First-principles data

In$_{3}$BN$_{2}$P$_{2}$ (space group #115) by DFT (r2SCAN) => formation energy 0.0 eV per atom
Sn$_{2}$SiC (space group #156) by DFT (LDA) (remark: without LO-TO splitting) => highest zone-center phonon 550 cm⁻¹
Zr$_{3}$NbN$_{4}$ (space group #25) by r2SCAN+D3(BJ)-ATM => calculated band gap 0.0 eV
Ba2PdPtTe2 (space group Pc) by DFT (LDA) (remark: doubtful: it includes the strain energy of another functional's geometry) => formation energy -1.2 eV per atom
CaSWO6 (space group P3) by rMS-RPBEl => formation energy -1.9 eV per atom
Ga$_{7}$P$_{4}$As$_{3}$ (space group #160) by DFT-PBEsol (remark: doubtful) => static dielectric constant 14
NaLiAl$_{2}$Te$_{4}$ (space group #82) by DFT-PBEsol => static dielectric constant 8
TiMnCoSn (space group #216), under biaxial strain of -1.5% in the (001) plane by HISS => calculated smallest direct gap 1.788 eV, energy relative to the unstrained cell 8.461 meV/atom, mean in-plane stress, positive in tension -6.910 GPa
Ti5Ge (space group Cmmm) by GAM => volume 16 Å³ per atom
TiNbMoZn (space group P4mm) by PET-OMat-S (machine-learned potential) => lowest optical phonon at the zone centre (negative if imaginary) 130.7 cm⁻¹
Sc$_{2}$Si$_{3}$ (space group #44) by HISS+SOC => density of states within about 0.2 eV of the Fermi level 0.263 states/eV per atom
Na$_{3}$Sr$_{3}$Zn$_{3}$Bi$_{2}$As (space group #44) by r2SCANh+SOC => volume 28 Å³ per atom
RbCd$_{3}$ZnPAs$_{2}$ (space group #25) by PET-OMAD-S (machine-learned potential) (remark: without LO-TO splitting) => highest zone-center phonon 249 cm⁻¹
Rb$_{2}$BaSnI$_{6}$ (space group #146) by hybrid DFT (HSE06) => calculated band gap 3.6 eV
Pt$_{2}$Au (space group #139) by DFT-PBEsol => density of states within about 0.2 eV of the Fermi level 1.270 states/eV per atom, mean Fermi velocity 3.627 10⁵ m/s, Drude plasma energy (mean over directions) 6.347 eV, Drude plasma energy (in the basal plane) 6.614 eV, Drude plasma energy (along c) 5.776 eV, resistivity times mean free path, ρλ (mean over directions) 6.216 10⁻¹⁶ Ω m²
B$_{6}$AlP$_{5}$As$_{2}$ (space group #160) by DFT (r2SCAN) => formation energy -0.3 eV per atom
rhombohedral Mg5SSeTe3 (space group R3m) by DFT (r2SCAN) (remark: without LO-TO splitting) => highest zone-center phonon 371 cm⁻¹
Al$_{3}$BP$_{3}$N (space group #25) by BEEF-vdW => volume 16 Å³ per atom
ordered Ba$_{0.25}$Sr$_{0.75}$O (space group #221), under biaxial strain of -1% in the (001) plane by HISS => calculated band gap 4.5 eV
CsLiTeO4 (space group F-43m) by v2-sregTM => electron effective mass 0.67 electron masses
BaSi$_{2}$ (space group #212), under biaxial strain of -2% in the (111) plane by SG4 (remark: without LO-TO splitting) => highest zone-center phonon 408 cm⁻¹; vs lab value: BaSi2 (orthorhombic, Pnma): highest zone-centre phonon = 486 cm⁻¹ (film, Raman microscopy)
YFI2 (space group P63/mmc), -3% biaxial strain in the (11-20) plane by HSE06+D3 => lowest optical phonon at the zone centre (negative if imaginary) 14.37 cm⁻¹
Ga$_{2}$AlB$_{2}$As$_{5}$ (space group #160) by r2SCAN+rVV10+SOC => electron effective mass 0.22 electron masses
VAu (space group P4/nmm) by DFT-PBEsol (remark: without LO-TO splitting) => highest zone-center phonon 221 cm⁻¹